Computed values

According to LAK, neutral H<sub>i</sub> in stannic oxide (SnO<sub>2</sub>) (space group No. 122) (supercell of 24 atoms, under oxygen-rich conditions) (remark: doubtful: it includes the strain energy of another functional's geometry) has an E<sub>form</sub> of 0.37 eV. According to PET-OMat-S+D3(BJ) (machine-learned potential), BrCl<sub>3</sub>Li<sub>4</sub> (space group No. 221) has a ΔH<sub>mix</sub> relative to LiCl (Fm-3m) and LiBr (Fm-3m) of 12.67 meV/atom. According to DFT-PBEsol, the (110) face of galena (lead(II) sulfide) (space group No. 225) (thickness t = 6.3 Å) has a work function φ of 4.31 eV. In the lab, PbS (Fm-3m) shows a work function of 4.8 eV. At the HSEsol level, rucklidgeite (PbBi2Te4) (space group R-3m) shows a calculated band-gap energy of 0.90 eV. In experiments on PbBi2Te4 (R-3m), the band gap is 0.23 eV (an indirect gap, at 17 K, by angle-resolved photoemission, on a single crystal). At the DFT-PBE level, Cu<sub>2</sub>Sb<sub>2</sub>Sr (space group No. 129) shows a DOS within ~0.2 eV of E<sub>F</sub> of 0.326 states/eV per atom. According to DFT-PBEsol, the (110) face of FeMn (space group No. 221) (thickness t = 5.9 Å) has a net spin moment of 1.68 μB per atom. At the MACE-MPA-0 (machine-learned potential) level, the (11-20) face of Al<sub>4</sub>AsPSb<sub>2</sub> (space group No. 160) (thickness t = 8.4 Å) shows a surface energy of 0.50 J m-2. According to DFT-PBEsol, Mg3CdO4 (space group P-43m) has a ΔH<sub>f</sub> of -2.25 eV atom⁻¹. According to DFT-PBE, the (0001) surface of α-quartz SiO2 (space group P3221) (11.0 Å film) has an electron affinity of 4.72 eV. In the lab, SiO2 (amorphous) shows an electron affinity of 0.9 eV (300 K, approximate). According to DFT-PBEsol, the (11-20) surface of Ga2PSb (space group P3m1) (4.1 Å film) has an electron affinity of 3.88 eV. According to PET-OMat-S (machine-learned potential), the (010) face of PdSi<sub>2</sub>Ti (space group No. 11) (thickness t = 7.0 Å) has a surface energy of 1.27 J m-2. According to DFT-PBE, the (110) face of MoSi<sub>4</sub>Ti (space group No. 22) (thickness t = 6.1 Å) has a work function φ of 4.25 eV. According to DFT-PBEsol, an atomically thin sheet of CrGeTe<sub>3</sub> has a maximum atom-resolved spin moment of 2.986 Bohr magnetons. At the DFT-PBEsol level, neutral V<sub>Zr</sub> in cubic perovskite BZO (40 atoms per supercell, pure elements as reference) shows an E<sub>form</sub> of 16.25 eV. According to PBE+D3, the (010) face of Cd<sub>2</sub>MgTe<sub>5</sub>Zn<sub>2</sub> (space group No. 44) (thickness t = 4.5 Å) has an ionisation energy of 5.33 eV. At the DFT-PBEsol level, a neutral Ni-on-Sn antisite in Ni4AuCuSn2 (space group R-3m) (32-atom cell) shows a DOS within ~0.4 eV of E<sub>F</sub> of 0.690 states/eV per atom. According to DFT-PBE, Na<sub>2</sub>NbO<sub>6</sub>Ta (space group No. 146) (remark: doubtful: it includes the strain energy of another functional's geometry) has a ΔH<sub>f</sub> of -2.62 eV atom⁻¹. According to DFT-PBE, a slab cut parallel to the (010) plane of CdHgTe<sub>3</sub>Zn (thickness ≈ 9 Å, indexed as {100} in the underlying tetragonal cell, S substituted for the outermost Te) has an electron affinity of 4.81 eV. At the PBE+D3(BJ) level, neutral V<sub>Al</sub> (site 1 of 2) in Al<sub>4</sub>As<sub>5</sub>Ga (space group No. 44) (30 atoms per supercell, pure elements as reference) (remark: doubtful: it includes the strain energy of another functional's geometry) shows an E<sub>form</sub> of 4.09 eV. At the LDA (VWN) level, CdSn5O6 (space group Pm) shows a DOS within ~0.4 eV of E<sub>F</sub> of 0.101 states/eV per atom. According to PET-OMat-S (machine-learned potential), Br substituting for Te (site 2 of 4) in TaW3Se4Te4 (space group P3m1) (1 in 12) (remark: doubtful: it includes the strain energy of another functional's geometry) has a ΔE<sub>sub</sub> of 0.40 eV. According to WC, TaV2MoO6 (space group R3) (remark: doubtful) has a calculated band-gap energy of 0.00 eV. According to PET-MAD-S 1.6 (machine-learned potential), the (010) face of AlB<sub>3</sub>N<sub>3</sub>P (space group No. 8) (thickness t = 7.0 Å) has a surface energy of 1.08 J m-2. According to DFT-PBE, Zn<sub>Ni</sub> in Al<sub>4</sub>NiPt<sub>3</sub> (space group No. 146) (sublattice concentration 1/4) has a DOS within ~0.4 eV of E<sub>F</sub> of 0.151 states/eV per atom.